{"compound": "tetragonal perovskite BaO3Ti", "system": "uniaxial strain ∥ [110]: -2.4%", "method": "HSEsol", "computed energy gap [eV]": 3.24, "measured": "unstrained BaO3Ti (P4mm): band gap 3.2 eV"}
{"compound": "cubic perovskite CaO3Zr", "system": "at 1.5 gigapascals", "method": "HSEsol", "computed energy gap [eV]": 4.84}
{"compound": "tetragonal AlBN2", "space_group": "P-4m2", "system": "(001) biaxial strain, ε = -1.5%", "method": "HSE06@PBE", "computed energy gap [eV]": 4.58}
{"compound": "MoMnNi2", "space_group": "P4/mmm", "method": "r2SCAN", "remark": "not the ground state", "computed energy gap [eV]": 0.00}
{"compound": "rhombohedral InO6Sc3", "space_group": "R3", "method": "PBEsol", "computed energy gap [eV]": 3.97}
{"compound": "MoO6W", "system": "2D sheet", "method": "HSE03", "computed energy gap [eV]": 0.84}
{"compound": "cubic KO3Ta", "space_group": "Pm-3m", "system": "(111) biaxial strain, ε = +2.4%", "method": "PBE0", "computed energy gap [eV]": 4.04, "measured": "unstrained KO3Ta (perovskite, Pm-3m): band gap 3.5 eV (approximate)"}
{"compound": "hexagonal BrPZn2", "space_group": "P-6m2", "method": "HSE03", "computed energy gap [eV]": 0.00}
{"compound": "Si3H", "system": "sheet, +1% biaxial strain in its plane", "method": "HSE06", "computed energy gap [eV]": 1.48}
{"compound": "cubic O3PbZr", "space_group": "Pm-3m", "method": "PBEsol", "computed energy gap [eV]": 2.34}
{"compound": "MgSnN2", "space_group": "P3m1", "system": "on the lattice of MgGeN2", "method": "HSE06", "computed energy gap [eV]": 1.40, "measured": "unstrained MgSnN2 (alloy, Fm-3m): band gap 2.3 eV"}
{"compound": "trigonal CTaV", "space_group": "P3m1", "method": "RPBE", "computed energy gap [eV]": 0.00}